DFT results

FePt3 in R-3m by DFT (PBEsol) => mean atomic volume 14 Å3/atom; vs measured: FePt3 (Pm-3m): volume = 14.42 Å³/atom (diffraction)
NiAs-type IrSn in P63/mmc, +1.5% biaxial strain in the (11-20) plane by revTPSS => mean atomic volume 19 Å3/atom; vs measured: unstrained IrSn (P63/mmc): volume = 19.05 Å³/atom (diffraction)
ordered SnS0.2SeTe0.8 in P3m1, -1% isotropic strain within the (0001) plane by r2SCAN+D3(BJ) => mean atomic volume 28 Å3/atom
Cs4BeAs2 in R-3m by DFT (r2SCAN) => mean atomic volume 44 Å3/atom
BaSnCu2P2 in P-3m1 by OFR2 => mean atomic volume 20 Å3/atom
ordered Ba1.5Sr0.5SnO4 in Amm2 by rigid-ion Morse (force field) => mean atomic volume 16 Å3/atom
C8H6BrN3O2 in P-1, -2.4% isotropic strain within the (001) plane by rVV10 => mean atomic volume 10 Å3/atom; vs measured: unstrained C8H6BrN3O2 (P-1): volume = 11.27 Å³/atom (298 K, diffraction)
W16AgAu in C2/m by DFT (r2SCAN) => mean atomic volume 16 Å3/atom
CrB-type NbB in Cmcm, +1.5% isotropic strain within the (001) plane by rSCAN => mean atomic volume 12 Å3/atom; vs measured: unstrained NbB (Cmcm): volume = 11.39 Å³/atom (diffraction)
LuTeF in Cmcm by r2SCAN+D3(BJ) => mean atomic volume 23 Å3/atom
TaW6Ti in P4/mmm by DFT (r2SCAN) => mean atomic volume 16 Å3/atom
Ir2NiCuAl2 in P4mm by DFT (PBEsol) => mean atomic volume 13 Å3/atom
Co3NiAl2 in Cm by DFT (r2SCAN) (remark: doubtful) => mean atomic volume 12 Å3/atom
Cu3CoPtNi in P4mm by SevenNet-l3i5 (machine-learned potential) => mean atomic volume 12 Å3/atom
URh2Ge2 in I4/mmm, under uniaxial strain of +2.4% in the [100] direction by DFT (LDA) => mean atomic volume 17 Å3/atom
InAlBP3 in Imm2 by DFT (r2SCAN) => mean atomic volume 19 Å3/atom
C4S6 in P2_1/c, -3% isotropic strain within the (010) plane by HSE06+D3 => mean atomic volume 20 Å3/atom; vs measured: unstrained C4S6 (P21/c): volume = 19.03 Å³/atom (293 K, diffraction)
Cu2HfTe3 in C2/m, under uniaxial strain of -2.4% in the [100] direction by SevenNet-0 (machine-learned potential) => mean atomic volume 25 Å3/atom; vs measured: unstrained Cu2HfTe3 (C2/m): volume = 24.42 Å³/atom (diffraction)
CaHgGe in Pnma by DFT (PBEsol) => mean atomic volume 23 Å3/atom
NbW2Mo4 in C2/m, at 8 GPa by DFT (r2SCAN) => mean atomic volume 16 Å3/atom
ordered ScInTe1.75Se0.25 in R3m by DFT (PBEsol) => mean atomic volume 29 Å3/atom
Ta2MoOs in Fm-3m, +1.5% isotropic strain within the (111) plane by DFT (PBEsol) => mean atomic volume 16 Å3/atom
Ti4SiC3 MAX phase by DFT (PBEsol) => mean atomic volume 11 Å3/atom
C2H2N2O in Pnma, P = 4 GPa by HSE06+D3 => mean atomic volume 9 Å3/atom
ordered Hf0.75Zr0.25Se0.75Te1.25 in P3m1, P = 2 GPa by optPBE-vdW => mean atomic volume 28 Å3/atom
ordered In0.75Ga0.25As0.5Sb0.5 in Pmm2, -1.5% isotropic strain within the (001) plane by PET-OMat-S (machine-learned potential) => mean atomic volume 31 Å3/atom
Cu2MoCl6 in R-3 by r2SCAN+rVV10 => mean atomic volume 21 Å3/atom
TaMoCN in P3m1, P3m1 order with 19% unlike pairs by DFT (PBEsol) => mean atomic volume 11 Å3/atom
ScNiLiAl in F-43m by hybrid DFT (HSE06) => mean atomic volume 15 Å3/atom
Fr4Mg2Se3O in Cm by DFT (PBEsol) => mean atomic volume 34 Å3/atom
ordered CdS0.625Se0.125Te0.25 in P2/m by DFT (r2SCAN) => mean atomic volume 23 Å3/atom
ordered MgMnS1.5Te0.5 in Cm, spin-parallel state by DFT (LDA) => mean atomic volume 24 Å3/atom